Computed values

- Mo2SSeTe2 (space group P3m1), +1% biaxial strain in the (0001) plane: r²SCAN+rVV10 perpendicular strain ε_⊥ along the (0001) normal -0.476 %
- Ti3Cu (space group Pm-3n): EAM (force field) bulk modulus 96 GPa
- MgAg5Cd4 (space group P4/mmm), -1% biaxial strain in the (110) plane: DFT (r2SCAN) calculated VBM–CBM gap 0.0 eV
- HfZrGe2O8 (space group I-4), +1% biaxial strain in the (001) plane: DFT (PBE) volume per atom 11 Å3/atom
- C8Ge7Si (space group P3m1), +1.6% biaxial strain in the (0001) plane: rev-vdW-DF2 electronic density of states near the Fermi level (within about 0.4 eV) 0.173 states/eV per atom, E(ε) − E(0) 6.484 meV per atom, average in-plane stress (tensile positive) 4.938 GPa
- Sm2Mn2Ni15 (space group R-3m): DFT (PBE) volume per atom 13 Å3/atom
- CHf4N4Zr (space group R3m): SevenNet-l3i5 (machine-learned potential) (remark: without LO-TO splitting) highest optical phonon frequency at Γ 602 cm-1
- Ge2O6TiZr (space group P4mm): DFT (PBEsol) density 4.852 g/cc, mean distance to the closest neighbouring atom 1.950 Å, lattice parameter a 5.433 Å, cell parameter along the c axis 4.410 Å, average distance from the Ge site to its 8 nearest neighbors 2.543 Å
- AlGa2InO6 (space group Cm): MACE-MPA-0 (machine-learned potential) lowest zone-center optical phonon frequency (negative if imaginary) 98.69 cm-1
- Al4SeS3 (space group P-6m2): MACE-MPA-0 (machine-learned potential) (remark: doubtful: it includes the strain energy of another functional's geometry) E − E(P3m1 ordering) -1.048 meV per atom
- HgTe6Zn5 (space group P3m1): hybrid DFT (HSE06) calculated minimum direct band gap 1.542 eV
- InO3Sc (space group R32), +1% uniaxial strain along [1-100]: DFT (PBE) calculated minimum direct band gap 3.171 eV
- AlN (space group P6_3/mmc): DFT-LDA m_h* (harmonic average over directions) 1.911 m0
- Cl3CsCu2 (space group Cmcm): PBEsol0 calculated VBM–CBM gap 4.3 eV [measured: Cl3CsCu2 (Cmcm): optical gap = 4.33 eV (film, 90 K, optical absorption)]
- O2Zr (space group Pca2_1), -2% biaxial strain in the (001) plane: rigid-ion Morse (force field) volume per atom 11 Å3/atom [measured: unstrained O2Zr (Pca21): volume = 11.28 Å³/atom (diffraction)]
- GeSi2Sn (space group P-4m2): DFT-LDA (remark: doubtful: the gap is so narrow that the bands may be crossed or inverted) calculated minimum direct band gap 0.183 eV
- MnNiO2 (space group C2/m): DFT (PBEsol) maximum site-projected spin moment 4.055 μB
- HfO8Zr3 (space group P-4m2), +2.4% uniaxial strain along [110]: HSE06@PBE calculated VBM–CBM gap 5.9 eV
- ZrTaWSi6 (space group P2): DFT (PBEsol) volume per atom 15 Å3/atom
- w-BN, -1% uniaxial strain along [0001]: PET-MAD-S 1.6+D3(BJ) (machine-learned potential) volume per atom 6 Å3/atom [measured: unstrained BN (F-43m): volume = 5.91 Å³/atom (diffraction)]
- Hg3SeTe2 (space group Imm2): DFT (PBEsol) density 7.938 g/cc, mean distance to the closest neighbouring atom 2.718 Å, lattice parameter a 4.526 Å, cell parameter along the b axis 13.57 Å, cell parameter along the c axis 6.376 Å, average distance from the Hg site to its 4 nearest neighbors 2.769 Å
- GeSSe, ultrathin sheet: DFT (PBE) (remark: doubtful) CBM depth below vacuum 5.7 eV
- cubic perovskite O3PbSn, started as Pmmm: DFT (PBEsol) calculated minimum direct band gap 2.467 eV [measured: O3PbSn (Fd-3m): band gap = 2.8 eV (powder, UV-vis diffuse reflectance)]
- BaCd2P2 (space group P-3m1), +0.8% biaxial strain in the (0001) plane: DFT (PBE) (remark: without LO-TO splitting) highest optical phonon frequency at Γ 243 cm-1 [measured: unstrained BaCd2P2 (P-3m1): highest zone-centre phonon = 262 cm⁻¹ (powder, Raman)]